Calculated properties

r²SCAN predicts that CsCl-type MgRh has an energy of formation of -0.5 eV/atom.

r²SCAN predicts that Ga1 Ge1 Sc2 in Amm2 has an energy of formation of -0.8 eV/atom.

r²SCAN predicts that Al3 Cu1 Ge2 Sc3 in P-62m has an energy of formation of -0.7 eV/atom.

r²SCAN predicts that Hf1 Mo1 N2 in Pnma has an energy of formation of -1.3 eV/atom.

Experimentally, La2S3 (Pnma) has a formation enthalpy of -1287 kJ/mol (orthorhombic). HSE06+D3 predicts that La2S3 in Pnma has an energy of formation of -2.5 eV/atom.

r²SCAN gives C4 Ti3 V1 in Cmmm an energy of formation of -0.9 eV/atom.

r²SCAN gives Li1 N3 V2 in C2/m an energy of formation of -1.1 eV/atom.

r²SCAN gives Ti2W2C3 in R-3m an energy of formation of -0.6 eV/atom.

r²SCAN gives Ag2 Cr1 F8 in P-1 an energy of formation of -1.9 eV/atom.

r2SCAN+rVV10 gives C2 Ga1 V5 in Immm an energy of formation of -0.5 eV/atom.

r2SCAN+rVV10 gives chalcopyrite LiGaSe2 an energy of formation of -1.0 eV/atom.

r2SCAN+rVV10 predicts that As1 S3 Tl3 in Cm has an energy of formation of -0.1 eV/atom.

r²SCAN gives Ga1 In3 P4 in P-43m an energy of formation of -0.4 eV/atom.

r2SCAN+U predicts that As2 Mn2 O9 Ra1 in C2 has an energy of formation of -2.0 eV/atom.

r²SCAN predicts that Li1 N2 P1 in I-42d has an energy of formation of -0.9 eV/atom.

r²SCAN predicts that Cd2ZnTe3 in Cc has an energy of formation of -0.6 eV/atom.

r2SCAN+U gives Gd3Cu4P4O2 in I4/mmm an energy of formation of -1.5 eV/atom.

r²SCAN predicts that Ba6SnNb4O18 in R-3m has an energy of formation of -3.1 eV/atom.

r²SCAN gives Dy1 O4 Pa1 in P4/mmm an energy of formation of -4.0 eV/atom.

r²SCAN gives Ca1 Cu1 In5 in P4/mmm an energy of formation of -0.3 eV/atom.

r2SCAN+rVV10 gives CdI2-type HfTe2 an energy of formation of -1.0 eV/atom.

r²SCAN predicts that Ag3VO4 in I-42m has an energy of formation of -1.2 eV/atom.

r²SCAN gives Na1 O14 Sb2 Sm3 Ti2 in P2/c an energy of formation of -2.9 eV/atom.

r²SCAN predicts that Ce6ScO12 in R-3 has an energy of formation of -3.8 eV/atom.

Experiment gives Na2 O4 W1 (Fd-3m) a formation enthalpy of -1545 kJ/mol (reaction calorimetry). r2SCAN+U gives Na2 O4 W1 in Fd-3m an energy of formation of -2.3 eV/atom.

r2SCAN+rVV10 predicts that Ba2 Mn1 Te3 in Pnma has an energy of formation of -1.6 eV/atom.

r²SCAN gives Sc6Fe2Hg in Immm an energy of formation of -0.1 eV/atom.

r²SCAN predicts that Ruddlesden-Popper Ba2RuO4 has an energy of formation of -2.3 eV/atom.

In the lab, CoO (Fm-3m) shows a formation enthalpy of -237.9 kJ/mol, or -1.233 eV/atom. r2SCAN+U+rVV10 gives zinc-blende CoO an energy of formation of -1.2 eV/atom.

r2SCANh predicts that Ba1 C2 Cd1 O6 in R-3 has an energy of formation of -2.0 eV/atom.

r²SCAN predicts that Ba2Zn3Al in P-6m2 has an energy of formation of -0.2 eV/atom.

r²SCAN gives K3 La1 O9 Te2 in P63/mmc an energy of formation of -1.9 eV/atom.